First-principles data

| compound | space group | system | method | remark | result | expt. |
|---|---|---|---|---|---|---|
| IrAlS | #31 | - | DFT-HSE06 | - | theoretical lowest direct bandgap 1.602 eV | - |
| TiPt4Al | Cmmm | +3% biaxial strain in the (001) plane, other dimensions held | EAM (force field) | doubtful: it relaxed to a cell whose proportions differ from the given one's by over 8% | lowest zone-centre optic mode frequency (negative when imaginary) 53.13 1/cm | - |
| Ta2PtAg3 | R-3m | - | DFT-PBEsol | - | average DOS within approximately ±0.2 eV of the Fermi level 1.275 states/eV per atom; G_VRH 59.61 GPa; aggregate Young's modulus Y (VRH) 161.3 GPa; elastic constant C11 269.8 GPa; elastic constant C12 171.1 GPa; elastic constant C13 133.0 GPa | - |
| Ta₂VN₃ | #46 | - | revTPSS | - | average DOS within approximately ±0.4 eV of the Fermi level 0.248 states/eV per atom | - |
| CoAlGe | #129 | under biaxial strain of -1% in the (110) plane | OFR2 | - | theoretical band gap 0.00 eV | - |
| Ba₄SrTe₅ | #166 | - | DFT-HSE06 | - | theoretical lowest direct bandgap 2.800 eV | - |
| MgZnO₂ | #123 | +0.5% strain applied along the [110] axis | DFT-r2SCAN | - | cell parameter a 3.006 Å; unit cell dimension c 4.228 Å; D_calc 5.289 g/cm³; average nearest-neighbor distance 2.114 Å; shortest bond length from O to its first coordination sphere 2.114 Å; longest O bond length in the first coordination shell 2.132 Å | - |
| AuIn₂ | #140 | - | optB86b-vdW | - | average DOS within approximately ±0.2 eV of the Fermi level 0.374 states/eV per atom | - |
| CsZnAs | #194 | - | PET-OMat-S (machine-learned potential) | - | lowest zone-centre optic mode frequency (negative when imaginary) 33.92 1/cm | - |
| Ca₃AuN | #221 | -1.2% strain applied along the [001] axis | optB88-vdW | - | average DOS within approximately ±0.2 eV of the Fermi level 0.509 states/eV per atom; E_strain 1.193 meV/atom; applied uniaxial stress (σ > 0 for tension) -1.395 GPa | - |
| Zr₄NiRu | #97 | - | r²SCAN+rVV10 | - | mean atomic volume 19.1 Å^3/atom | - |
| magnesium molybdate | #15 | - | DFT-r2SCAN | - | mean atomic volume 11.3 Å^3/atom | MgMoO4 (C2/m): volume 13.23 Å³/atom (293 K, diffraction) |
| MgFe₂O₃ | #71 | - | TM | - | theoretical band gap 0.00 eV | - |
| BaGe₂Br₆ | #12 | - | GW (G0W0 from HSE06) | - | theoretical band gap 3.84 eV | - |
| InS | Pnnm | -0.5% biaxial strain in the (001) plane | PBEsol+D3 | doubtful: it relaxed to a cell whose proportions differ from the given one's by over 8% | mean atomic volume 22.0 Å^3/atom | unstrained InS (Pnnm): volume 23.29 Å³/atom (diffraction) |
| PtAlPb | #216 | - | DFT-PBEsol | - | elastic constant C44 20.21 GPa; ν_VRH 0.396; longitudinal wave velocity of the polycrystalline aggregate 3.485 km/s; S-wave velocity of the polycrystalline material 1.444 km/s; elastic Debye temperature θD 176.4 K | - |